{"compound": "LiAlSi", "space_group": "F-43m", "system": "at 2.5 GPa", "experiment": "LiAlSi (F-43m) at ambient pressure: volume = 17.38 Å³/atom (diffraction)", "method": "GGA-PBEsol", "atomic volume [Å3/atom]": 16.6}